Simulation summary

DFT (PBE) predicts that A15 V3Sn in Pm-3n (biaxially strained by +1% in the (001) plane) has a volume per atom of 15 A^3/atom. Measurements on unstrained V3Sn (Pm-3n) find a volume of 15.39 Å³/atom (diffraction).
PET-OMAD-S+D3(BJ) (machine-learned potential) predicts that Hf2N2S in P-3m1 has a volume per atom of 14 A^3/atom.
SevenNet-0 (machine-learned potential) gives NaCu3O2 in R-3m a volume per atom of 15 A^3/atom.
DFT (PBE) predicts that In5AlN6 in Cm has a volume per atom of 15 A^3/atom.
PET-MAD-S 1.6 (machine-learned potential) gives Ga2NAs in P3m1 (biaxially strained by +1.2% in the (0001) plane) a volume per atom of 17 A^3/atom.
PET-MAD-S 1.6 (machine-learned potential) gives VTaNb2N4 in P3m1 a volume per atom of 10 A^3/atom.
optB88-vdW gives Te3MoO12 in R-3 (biaxially strained by +1% in the (0001) plane) a volume per atom of 13 A^3/atom.
rVV10 predicts that MoS3 in P21/m has a volume per atom of 24 A^3/atom.
DFT (PBEsol) predicts that CuAlAsCl in R3m (biaxially strained by +2.4% in the (0001) plane) has a volume per atom of 22 A^3/atom.
PET-MAD-S 1.6 (machine-learned potential) gives Si5C3Ge2 in Imm2 a volume per atom of 14 A^3/atom.
rSCAN gives W in Im-3m a volume per atom of 16 A^3/atom. When it is measured, the volume is 15.85 Å³/atom (298 K, diffraction).
r2SCAN meta-GGA predicts that ScCu2GaO4 in P-3m1 (biaxially strained by -1.5% in the (0001) plane) has a volume per atom of 12 A^3/atom.